Calculated properties

Compound & Space group & Case & Method & Remark & Result & lab value \\
\hline
In2AlP3 & I-4m2 & - & PBE+D3(BJ) & - & computed band gap 1.28 eV & - \\
HfCl4 & P2/c & +0.75% biaxial strain in the (001) plane & PBE+D3(BJ) & - & lattice constant a 6.354 Å; lattice constant b 7.443 Å; lattice constant c 6.168 Å; density 3.856 g/cm³; mean distance to the nearest neighbour 2.376 Å; shortest distance from Cl to its first shell of neighbours 2.308 Å & HfCl4 (P2/c): a = 6.327, b = 7.377, c = 6.2 Å (diffraction, on the paper's own axes); unstrained HfCl4 (P2/c): density 3.9 g/cm³ \\
RuPtInSb & Cm & +1.2% biaxial strain in the (001) plane & r2SCAN & - & volume 19.6 Å³ per atom & - \\
InSbS3 & R3m & - & LDA & - & mean electron effective mass 0.26 electron masses & - \\
ordered Ta1.5Nb0.5TiC3 & C2 & - & LDA (VWN) & - & computed band gap 0.00 eV & - \\
alpha-MgCl2 & - & at 1 GPa & HSE06@PBE & - & computed smallest direct gap 6.982 eV & MgCl2 (R-3m) at ambient pressure: band gap 7.5 eV (estimated from Cl K X-ray emission and absorption spectra) \\
MgNi2P & Pnma & - & PBEsol & - & formation energy -0.61 eV per atom & - \\
CuSn2SbF8 & P4mm & - & rev-vdW-DF2 & - & volume 14.7 Å³ per atom & - \\
Cu2GaAlO4 & P-3m1 & - & PBE & without LO-TO splitting & highest zone-center phonon frequency 746 cm⁻¹ & - \\
ordered Ta1.5Nb0.5O5 & Amm2 & - & PET-OMAD-S+D3(BJ) (machine-learned potential) & - & volume 16.9 Å³ per atom & - \\
ordered PtNi3Ge0.5Si3.5 & Pm & -3% biaxial strain in the (001) plane, other dimensions held & LDA & - & density of states within about 0.4 eV of the Fermi level 0.302 states/eV per atom & - \\
R8 Si & - & - & PBEsol & - & volume 17.8 Å³ per atom & Si (Fd-3m): volume 20.02 Å³/atom (diffraction) \\